orthorhombic MnSb2S4: theory against experiment

Volume
- calculated, r2SCAN meta-GGA: 23.13 Å³/atom
- calculated, r2SCAN+rVV10: 22.32 Å³/atom
- measured: 22.45 Å³/atom (diffraction)

Density
- calculated, r2SCAN meta-GGA: 4.38 g/cm³
- calculated, r2SCAN+rVV10: 4.53 g/cm³
- measured: 4.512 g/cm³ (single crystal, 295 K, X-ray density, single-crystal X-ray diffraction)